Calculated properties

formula  space group  system  functional  remark  result  measured
TlCoCl3  P63/mmc  -1.6% biaxial strain in the (10-10) plane  PBEsol  -  unit-cell parameter c 5.601 Å; theoretical density 5.535 g cm⁻³; average nearest-neighbor distance 2.561 Å; shortest Co nearest-neighbour distance 2.364 Å; distance from Co to its farthest first-shell neighbor 2.380 Å; out-of-plane strain normal to (10-10) 1.246 %  unstrained TlCoCl3 (P63/mmc): a = 6.907, c = 5.981 Å (X-ray powder photographs)
Ag3AsS4  I-42m  -  HISS  -  calculated direct band gap 2.286 eV  -
VCrIr3Mn3  P-6m2  uniaxial strain ε = -1% along [11-20]  HISS  -  calculated band-gap energy 0.00 eV  -
TiAs  P63/mmc  -  PBEsol  -  phonon contribution to the basal-plane electrical resistivity at room temperature 30.36 μΩ cm; phonon-limited resistivity along the c axis at room temperature 36.29 μΩ cm; electron-phonon coupling constant λ 0.166; mean free path l_e of conduction electrons at room temperature 8.128 nm  -
Hf3PbO8  P-43m  -  HSE06+BSE  -  refractive index at 589 nm including excitonic effects 2.389  -
Sr2CoCu  R3m  -  optB88-vdW  -  electronic density of states near the Fermi level (within about 0.2 eV) 0.841 states/eV per atom; mean Fermi velocity ⟨v_F⟩ 2.211 10⁵ m/s; spin polarisation near the Fermi level -31.88 %; largest atomic spin magnetic moment 0.465 μB  -
B2 ScZn  Pm-3m  -  PBEsol  -  theoretical density 5.093 g cm⁻³; average nearest-neighbor distance 2.859 Å; unit cell dimension a 3.301 Å; mean bond length between the Sc site and its 8 nearest neighbours 2.859 Å  a = 3.35 Å (diffraction)
Zr4NiRu  I422  -  MACE-MPA-0 (machine-learned potential)  -  average volume per atom 19.4 Å³ per atom  -
AgCuSb  F-43m  -  PBEsol  -  bulk elastic modulus 96 GPa  -
Ga3Al3N5As  P3m1  -  PBEsol  -  lowest q = 0 optical phonon frequency ν_opt (minus sign if imaginary) 47.78 cm^-1  -
HfZrCSe  R3m  -  PBEsol  -  C33 324.3 GPa; C44 143.2 GPa; unscreened plasma energy averaged over polarisation directions 1.650 eV; basal-plane Drude plasma energy ħω_p 1.792 eV; c-axis Drude plasma frequency 1.321 eV; (ρλ)_avg over directions 76.50 10⁻¹⁶ Ω m²  -
Ca2FeWO6  Fm-3m  -  r2SCAN  without LO-TO splitting  highest Γ-point phonon frequency 849 cm^-1  -
Lu2Se3  R-3c  -  B3PW91  -  calculated band-gap energy 3.31 eV  -
Cu3Si  P63/mmc  -  HSE12  -  calculated band-gap energy 0.00 eV  -
Ca2Ag3Au3Ga4  Imm2  -  LDA  -  formation energy per atom -0.41 eV atom⁻¹  -
B3NP2  Imm2  -  HSE06  -  calculated band-gap energy 1.53 eV  -
CaLaPdAg  F-43m  -  r2SCAN  -  theoretical density 6.609 g cm⁻³; average nearest-neighbor distance 3.178 Å; unit cell dimension a 7.339 Å; mean bond length between the Ag site and its 8 nearest neighbours 3.178 Å  -
ZrNbSn2Sb2  P4mm  -  PET-OMat-S (machine-learned potential)  -  formation energy per atom -0.30 eV atom⁻¹  -
Y2LaSi6  P6/mmm  at the lattice parameters of Ca2LaSi6  AM05+SOC  doubtful  electronic density of states near the Fermi level (within about 0.2 eV) 0.564 states/eV per atom  -
BiNbO4  C2/c  -  PBEsol  -  transverse acoustic velocity v_T in polycrystalline form 2.677 km s⁻¹; Debye temperature Θ_D from the average sound velocity 380.1 K  -
SrAgZn2Sn  Imm2  -  r2SCAN  -  electrical resistivity at 300 K 24.7 μΩ cm  -
HfZrB4  P6/mmm  -  r2SCAN  -  electronic density of states near the Fermi level (within about 0.2 eV) 0.093 states/eV per atom; VRH shear modulus G 248.8 GPa; Young's modulus (Voigt–Reuss–Hill average) 561.7 GPa; C11 607.2 GPa; C12 57.83 GPa; C13 122.1 GPa  HfZrB4 (alloy, P6/mmm): Young's modulus 528.2 GPa (98% dense, micro-indentation)
Al4PAsSb2  R3m  -  HSE06  -  formation energy per atom -0.42 eV atom⁻¹  -
VO2  P63/mmc  -  r²SCAN-L  -  net magnetic moment μ 0.25 μB/atom  -